{"formula": "YGaN2", "sg": "P3m1", "xc": "PET-OMAD-S (machine-learned potential)", "bulk modulus [GPa]": 130}
{"formula": "HfZrO4", "sg": "Cmmm", "xc": "r2SCAN", "shear modulus (Hill average) [GPa]": 105.3, "Young's modulus (Hill average) [GPa]": 273.1, "Poisson's ratio (Hill average)": 0.297, "longitudinal speed of sound in a polycrystal [km/s]": 7.064, "transverse speed of sound in a polycrystal [km/s]": 3.796}
{"formula": "TiNb3C3", "sg": "R3m", "xc": "PET-MAD-S 1.6 (machine-learned potential)", "shear modulus (Hill average) [GPa]": 55.91, "Young's modulus (Hill average) [GPa]": 153.8, "elastic constant C11 [GPa]": 385.4, "elastic constant C12 [GPa]": 131.6, "elastic constant C13 [GPa]": 109.2, "elastic constant C33 [GPa]": 375.6}
{"formula": "Sb4TeSe3Cl4", "sg": "P3m1", "xc": "LDA", "volume [Å³ per atom]": 27.1}
{"formula": "TaMoS2Se2", "sg": "R3m", "xc": "optB88-vdW", "remark": "doubtful: it includes the strain energy of another functional's geometry", "energy of formation [eV per atom]": -1.01}
{"formula": "HfRh4In2Si", "sg": "P4/mmm", "xc": "PBEsol", "density of states within about 0.2 eV of the Fermi level [states/eV per atom]": 0.488}
{"formula": "CrCuAl", "sg": "I4mm", "xc": "HSE06", "remark": "not the ground state; doubtful: it includes the strain energy of another functional's geometry", "energy of formation [eV per atom]": 0.43}
{"formula": "beta-MoSi2", "sg": "P6222", "xc": "PBEsol+DMFT", "largest lasting moment of a d shell in the paramagnet [μB]": 0.033, "largest instantaneous moment of a d shell [μB]": 1.674}
{"formula": "Pb4Cd2Se5Te", "sg": "P-3m1", "xc": "rVV10", "calculated band gap [eV]": 0.31}
{"formula": "quaternary Heusler MnFeCoGa", "sg": "F-43m", "case": "+1.5% biaxial strain in the (001) plane, other dimensions held", "lab value": "unstrained MnFeCoGa (F-43m): saturation moment per atom = 0.8025 μB (5 K, SQUID magnetometry)", "xc": "r2SCAN", "net moment [μB per atom]": 1.80}
{"formula": "V5Ir", "sg": "Cmmm", "case": "at 2 GPa", "xc": "PET-OMat-S (machine-learned potential)", "volume [Å³ per atom]": 13.4}
{"formula": "C10H24N2NiO6", "sg": "C2", "case": "at 4 GPa", "xc": "r2SCAN+rVV10", "net moment [μB per atom]": 0.05}
{"formula": "ZrVSi", "sg": "P-62m", "xc": "optB86b-vdW+SOC", "density of states within about 0.2 eV of the Fermi level [states/eV per atom]": 1.016, "largest spin moment on one atom [μB]": 0.597, "largest orbital moment on one atom, in size [μB]": 0.054}
{"formula": "C6H14N2", "sg": "P21/c", "xc": "DD-PBE0", "calculated band gap [eV]": 7.84}
{"formula": "Pt5PdS12", "sg": "C2/m", "xc": "HSE06+D3(BJ)", "calculated band gap [eV]": 1.26}
{"formula": "Ti2CuAl", "sg": "Pmmm", "case": "at 16 GPa", "xc": "r2SCAN+rVV10", "density of states within about 0.2 eV of the Fermi level [states/eV per atom]": 0.711}
{"formula": "Li7Cu", "sg": "Cmmm", "xc": "HISS", "remark": "doubtful", "density of states within about 0.2 eV of the Fermi level [states/eV per atom]": 0.363}
{"formula": "SO3", "sg": "P21/c", "case": "+2% uniaxial strain along [001], other dimensions held", "xc": "r2SCAN+D3(BJ)", "mean distance to the nearest neighbour [Å]": 1.458, "shortest distance from S to its first shell of neighbours [Å]": 1.401, "longest distance from S to its first shell of neighbours [Å]": 1.402}
{"formula": "K2TiBr4I2", "sg": "C2/m", "xc": "LDA", "calculated band gap [eV]": 1.19}
{"formula": "K3RbPbP2", "sg": "R3m", "xc": "PBEsol", "energy of formation [eV per atom]": -0.09}
{"formula": "TiCu2Ga5", "sg": "I4/mmm", "case": "-1% biaxial strain in the (001) plane", "xc": "r2SCAN", "volume [Å³ per atom]": 14.2}
{"formula": "NaCaAs", "sg": "F-43m", "case": "on the lattice of NaCaP", "xc": "PBEsol", "mean electron mass [electron masses]": 0.60}
{"formula": "CoPtRu2Si5", "sg": "P3m1", "case": "on the lattice of CoPtNi2Si5", "xc": "HSE06", "calculated band gap [eV]": 0.00}
{"formula": "LaCuAl4Ge2", "sg": "R-3m", "xc": "MACE-MPA-0 (machine-learned potential)", "volume [Å³ per atom]": 20.2}